Computed values

| formula | space group | system | theory | remark | result | experimental value |
|---|---|---|---|---|---|---|
| Au2AgIn | P-6m2 | - | GGA-PBEsol | - | energy of formation -0.03 eV/atom | - |
| C₂Mn₄Nb₃Ru | P4/mbm | - | GGA-PBE | - | largest spin moment on one atom 0.010 μB | - |
| MgO₃Zn₂ | P6₃mc | - | rigid-ion Morse (force field) | - | energy relative to the P3m1 order with 17% unlike pairs -0.164 meV/atom | - |
| BrCl₂La | Pm | uniaxial [100] strain of +3% | GGA-PBE | - | calculated smallest direct gap 3.946 eV | - |
| arsenous iodide | R3̄ | uniaxial [11̄00] strain of -0.8% | rev-vdW-DF2 | - | energy relative to the unstrained cell 0.262 meV/atom; uniaxial stress, positive in tension -0.257 GPa | - |
| Pd₃Ti | Pm3̄m | at the lattice parameters of TiRh₃ | GGA-PBEsol | - | mean Fermi velocity 2.704 10⁵ m/s | - |
| zinc-blende GeSi | - | - | r²SCAN | - | mean electron mass 0.27 m_e | - |
| CsLuS₂ | P6₃/mmc | +3% biaxial strain parallel to (0001) | GGA-PBEsol | - | energy relative to the unstrained cell 13.38 meV/atom; mean in-plane stress, positive in tension 2.664 GPa | - |
| AuCuPd₄Sn₂ | Amm2 | - | r²SCAN | - | calculated band gap 0.00 eV | - |
| C₃Si₂ | R3m | under an applied pressure of 6 GPa | r²SCAN+rVV10 | - | volume 9.2 Å³/atom | - |
| S₃SeW₂ | Pmm2 | uniaxial [001] strain of +1% | GFN1-xTB (tight binding) | - | calculated smallest direct gap 1.593 eV | - |
| CSi₃Sn₄ | P3m1 | - | GGA-PBE | - | density 4.744 g/cm³; mean distance to the nearest neighbour 2.414 Å; lattice constant a 4.113 Å; lattice constant c 13.65 Å; mean distance from the Sn site to its first shell of neighbours 2.565 Å | - |
| NaV2O5 | Pmmn | started as Pmn21 | r²SCAN | - | density 3.513 g/cm³; mean distance to the nearest neighbour 1.819 Å; lattice constant a 3.594 Å; lattice constant b 11.28 Å; lattice constant c 4.778 Å; shortest distance from V to another atom 1.622 Å | a = 11.316, b = 3.611, c = 4.797 Å (alpha' high-temperature orthorhombic, 300 K, X-ray diffraction, on the paper's own axes); NaV2O5 (α', Pmn21): density = 3.47 g/cm³ (X-ray density from lattice constants) |
| SiO2 | P6222 | +0.5% biaxial strain in the (0001) plane | Tersoff (force field) | - | energy relative to the unstrained cell 0.231 meV/atom; mean in-plane stress, positive in tension 0.518 GPa | - |
| CSi₇ | Amm2 | - | GFN1-xTB (tight binding) | - | calculated band gap 0.00 eV | - |
| BiNbS₂Se₂ | - | nanosheet, +1.5% in-plane biaxial strain | GGA-PBEsol | doubtful | electron affinity 5.20 eV | - |